## SnIrRhLaGe (P4/nmm, no. 129)
r2SCAN results
density: 10.33 g/cm³
cohesive energy: 5.58 eV/atom
states at Fermi level: 0.524 per eV per atom

## Ga8Co9Ge2 (R-3m, no. 166)
r2SCAN results
net moment: 0.1 μB per atom

## Co7Ti4Si3 (R-3, no. 148)
r2SCAN results
energy of formation: -0.6 eV per atom

## CuCs3F5 (C2/c, no. 15)
r2SCAN results
volume: 23 Å³ per atom

## BP4S3I3 (P21/m, no. 11)
r²SCAN+D4 results
net moment: 0.0 μB per atom

## RuOF3 (Cc, no. 9)
HSE06 results
net moment: 0.0 μB per atom

## Pt2YB (P6222, no. 180)
PBE results
energy of formation: -1.0 eV per atom

## orthorhombic lanthanum manganese oxide
r²SCAN+U results
largest atomic moment: 3.51 μB
magnetisation: 0.77 T
size of the spin polarisation at Fermi level: 100 %
lead of parallel spins over the best other order: 20 meV per magnetic atom
lab value: ordered moment = 3.87 μB (orthorhombic perovskite, powder, for Mn, earlier experiment)

## RhNiNa2O6 (C2/c, no. 15)
r²SCAN+U results
density: 3.78 g/cm³
energy above competing phases: 106 meV/atom

## Sr2SiS4 (I-42d, no. 122)
PBE results
net moment: 0.0 μB per atom

## Ta6Cu5Al5Si2 (C2/m)
PBE results
energy of formation: -0.3 eV per atom

## Eu2SrCl6 (P-3m1, no. 164)
r2SCAN results
volume: 28 Å³ per atom

## TlAgZn2Te4 (I-42m)
r²SCAN+rVV10 results
volume: 31 Å³ per atom

## RhK4O4 (I4/m, no. 87)
r2SCAN results
energy to give off O2: 4.83 eV per molecule
mass that the first step gives off as O2: 7.4 %

## TiBa2PoO6 (Pmmn, no. 59)
HSE06 results
net moment: 0.0 μB per atom

## LuSe2 (P21/c, no. 14)
r²SCAN+rVV10 results
density: 8.43 g/cm³
energy above competing phases: 61 meV/atom
cohesive energy: 5.02 eV/atom

## Os3ReB (P63mc, no. 186)
r2SCAN results
volume: 13 Å³ per atom

## Ga3Zn5Ta (Cmcm, no. 63)
r2SCAN results
energy of formation: 0.0 eV per atom

## SrPd5 (P6/mmm)
r2SCAN results
volume: 19 Å³ per atom
lab value: volume = 18.37 Å³/atom (diffraction)

## TlCl (thallium monochloride) (P213, no. 198)
r²SCAN+rVV10 results
volume: 30 Å³ per atom
lab value: TlCl (Pm-3m): volume = 29.68 Å³/atom (diffraction)

## AlPS4 (aluminium thiophosphate) (P-42c, no. 112)
r2SCAN results
energy of formation: -0.7 eV per atom

## CuKF4 (C2/m, no. 12)
r2SCAN results
volume: 14 Å³ per atom

## VFe2O5 (C2/c, no. 15)
PBE+U results
net moment: 0.0 μB per atom

## rosiaite (lead metaantimonate)
HSE06 results
calculated band gap: 3.5 eV
lab value: band gap = 3.54 eV (powder, UV-vis diffuse reflectance)

## ZrNH (Cmce, no. 64)
r2SCAN results
calculated least direct gap: 2.31 eV

## AuTlSe3 (C2/c, no. 15)
r²SCAN+rVV10 results
energy of formation: -0.2 eV per atom

## Ag6Ba2K (P6/mmm, no. 191)
r2SCAN results
net moment: 0.0 μB per atom

## NbI4 (P-1), no spin
r²SCAN+rVV10 results
energy of formation: -0.5 eV per atom
lab value: NbI4 (Cmc21): formation enthalpy = -0.539 eV/atom

## CrVTe2I (Pnma)
r²SCAN+rVV10 results
largest atomic moment: 3.33 μB
magnetisation: 0.51 T
lead of parallel spins over the best other order: 1 meV per magnetic atom

## Mg3Pd (P63/mmc)
PBE results
density: 3.76 g/cm³
energy above competing phases: 19 meV/atom
cohesive energy: 2.46 eV/atom
states at Fermi level: 0.48 per eV per atom

## TlNaSe2 (I-42d, no. 122)
HSEsol results
energy of formation: -0.6 eV per atom

## Ir2Y3Ge3 (Cmcm, no. 63)
r2SCAN results
net moment: 0.0 μB per atom